compound	symmetry	case	experimental value	method	remark	result
Cd2 Hg2 Mg1 Te5	R3m, no. 160	(11-20) surface, film thickness 9.2 Å	-	LDA	-	IP 5.34 eV
ordered Hf0.75Zr0.25O2	C2/m, no. 12	neutral vacancy on the hafnium sublattice (site 2 of 2), calculated in a cell of 36 atoms	-	r2SCAN	-	M_tot per cell 4 μB; largest on-site spin moment 0.828 μB
As1 Ca2 Cd1 P1	Cmc2_1, no. 36	-	-	PET-MAD-S 1.6 (machine-learned potential)	-	Debye temperature (elastic) 321.6 K
CuAlTe2	I-42d	Ge substituting for Te, 1 in 16	undoped CuAlTe2 (chalcopyrite, I-42d): band gap 2.06 eV (300 K)	SG4	-	calculated maximum bandgap in the neighbourhood of the Fermi energy 0.886 eV; calculated E_gap (HOMO-LUMO) 0.000 eV
Bi1 Ca1 Cu1	Pnma, no. 62	-	-	HSE06	-	calculated band gap Eg 0.00 eV
BaLaS2F	P4/nmm	(100) surface, 6.3 Å film	-	HSEsol	-	electron affinity (EA) 3.44 eV
Al4 C5 Zr2	R-3m, no. 166	boron substituting for carbon (next to 5 Al), site fraction 1/15	-	TM	-	near-Fermi-level density of states (DOS, window half-width ≈ 0.4 eV) 0.218 states/eV per atom
Ag1 Au1 Cu2 Sn2	Cmcm, no. 63	-	-	PBEsol	-	near-Fermi-level density of states (DOS, window half-width ≈ 0.4 eV) 0.312 states/eV per atom; polycrystalline shear modulus in the Voigt-Reuss-Hill approximation 27.69 GPa; E_VRH 76.01 GPa; Hill-averaged Poisson ratio 0.373; longitudinal wave velocity of the polycrystalline aggregate 3.618 km/s; isotropic aggregate VS 1.630 km/s
Al2 C1 N1 O1 Sc1	R-3m, no. 166	chlorine substituting for oxygen, site fraction 1/8	-	PBEsol	doubtful	M_tot per cell 0.178 μB; largest on-site spin moment 0.026 μB
LaCoPbGeSi	Imm2	-	-	PBEsol	-	near-Fermi-level density of states (DOS, window half-width ≈ 0.4 eV) 0.412 states/eV per atom; polycrystalline shear modulus in the Voigt-Reuss-Hill approximation 48.51 GPa; E_VRH 123.8 GPa; excess enthalpy over a mechanical mixture of I4mm LaCoGe2Si and I4mm LaCoPb2Si 46.74 meV atom⁻¹; Hill-averaged Poisson ratio 0.276; longitudinal wave velocity of the polycrystalline aggregate 4.321 km/s
Ta1 Ti8 W27	P3m1, no. 156	-	-	vdW-DF-cx	-	near-Fermi-level density of states (DOS, window half-width ≈ 0.4 eV) 0.746 states/eV per atom
Ag3 Al4 Cu1 La2	C222, no. 21	barium substituting for lanthanum, site fraction 1/6	-	HSEsol	-	near-Fermi-level density of states (DOS, window half-width ≈ 0.4 eV) 0.478 states/eV per atom
As2 Cs2 Ga2 O1	-	(110)-oriented film, slab thickness of about 8 Å, indexed in the ordered cell, Cs atoms nearest the surface replaced with K	-	PBEsol	-	avg. NN distance rNN 2.330 Å; z_max − z_min of the atomic positions 6.710 Å; distance from a substituent to the closest unsubstituted atom of the slab 2.654 Å
Si5 Sn7	Pm, no. 6	neutral vacancy on the silicon sublattice (site 4 of 5), calculated in a cell of 24 atoms	-	optB86b-vdW	-	calculated E_gap (HOMO-LUMO) 0.000 eV
I1 N1 Th1	P4/nmm, no. 129	-	-	SevenNet-l3i5+D3(BJ) (machine-learned potential)	-	V/N 25.6 Å3/atom
Ag1 Ba1 Bi1	P-6m2, no. 187	(11-20) surface, film thickness 12.2 Å	-	PET-OMat-S (machine-learned potential)	-	surface energy 0.50 J/m^2
GdTaO4	P2/c	C substituting for O (3-fold site), 12.5% C	-	LDA+U	-	M_tot per cell 16 μB; largest on-site spin moment 6.902 μB
Co1 H6 Rb3	Fm-3m, no. 225	(110) surface, film thickness 6.0 Å	-	HISS+SOC	-	IP 4.50 eV
Zr2RuPd	P4/mmm	neutral Zr-on-Pd antisite, 32-atom cell, from the pure elements	-	r2SCAN	-	defect formation enthalpy ΔHf 2.01 eV
Al1 Ga4 N3 P2	C2, no. 5	zinc substituting for gallium (4-fold site), site fraction 1/12	-	r2SCAN+D3(BJ)	-	substitution energy 1.45 eV
Cr2 Ge1 O6 Zn1	R3, no. 146	-	-	vdW-DF-C09	-	largest on-site spin moment 2.836 μB
Au1 K1 Rb1 Sb1	P2_1/m, no. 11	-	-	r2SCAN	-	calculated maximum bandgap in the neighbourhood of the Fermi energy 1.192 eV; calculated E_gap (HOMO-LUMO) 1.192 eV
Cl5 Cs4 Tl1	I4, no. 79	(110) surface, film thickness 7.6 Å	-	HSE06	-	electron affinity (EA) 0.75 eV
Mg2LaPd2	I4/mmm	-	-	HSE06	doubtful: it includes the strain energy of another functional's geometry	formation energy from the elements -0.77 eV/atom
O6 Pb1 Sr2 Ti1	P2_1/c, no. 14	neutral vacancy on the lead sublattice, relative to the pure elements, supercell of 40 atoms	-	PBEsol	-	defect formation enthalpy ΔHf 7.62 eV
Au2 Mg1 Sc3	Pmc2_1, no. 26	indium substituting for magnesium, site fraction 1/4	-	LDA	doubtful: it includes the strain energy of another functional's geometry	substitution energy -0.29 eV
Ag2 Cd1 S1 Si1 Te3	P1, no. 1	-	-	r2SCAN	-	V/N 29.0 Å3/atom
Sc1 Te1 Zr1	P4/nmm, no. 129	tungsten substituting for scandium, site fraction 1/8	-	PET-MAD-S 1.6 (machine-learned potential)	-	substitution energy 3.79 eV
Sc6Pd2Ga3Sn	I4mm	-	-	r2SCAN	-	V/N 19.2 Å3/atom
Ga4 Hf1 V2	I4/mmm, no. 139	(101) surface, film thickness 16.0 Å	bulk Ga4 Hf1 V2 (I4/mmm): band gap 0 eV (a metal, no gap)	HSEsol	-	calculated band gap Eg 0.00 eV
C15 ZrMo2	Fd-3m, no. 227	vanadium substituting for zirconium, site fraction 1/8	-	r2SCAN	-	substitution energy 1.62 eV
LaFeF6	Fm-3m	(001) surface, 12.8 Å film	-	PBEsol+DMFT	-	calculated band gap Eg 5.77 eV